DFT results

Cd1 Cl2 (space group R3̄m), uniaxial [112̄0] strain of -2% | DFT-LDA | V/N 22.8 A^3/atom; vs lab value: unstrained Cd1 Cl2 (R-3m): volume 24.94 Å³/atom (diffraction)
TiNiSi4 (space group F222) | WC | density of states within about 0.2 eV of the Fermi energy 0.602 states/eV per atom
K3CoF6 (space group Fm-3m) | rSCAN | calculated VBM–CBM gap 0.00 eV
Br1 Cs1 Ge1 I2 (space group Pmmm) | GGA-PBE | calculated min. direct gap 1.885 eV
Al1 Ir1 (space group Pnma) | PET-OMAD-S (machine-learned potential) | E_f -0.60 eV atom⁻¹; vs lab value: Al1 Ir1 (Pm-3m): formation enthalpy -185 kJ/mol (give or take 0.018, by direct synthesis calorimetry)
As1 Cd1 I1 Zn1 (space group R3m) | GGA-PBEsol | lowest Γ-point phonon frequency excluding acoustic modes (imaginary reported as negative) 36.52 cm-1
Hf1 O8 Si1 Sn2 (space group P2), cell parameters taken from Sn₂GeSiO₈ | r²SCAN (remark: doubtful) | harmonic average of the effective mass of holes over crystal directions 2.197 m_0
cubic AlP, biaxially strained by +1.6% in the (001) plane, cell otherwise fixed | GW (G0W0@PBE) | calculated min. direct gap 3.662 eV; vs lab value: unstrained AlP (zincblende, F-43m): smallest direct gap 3.62 eV (298 K)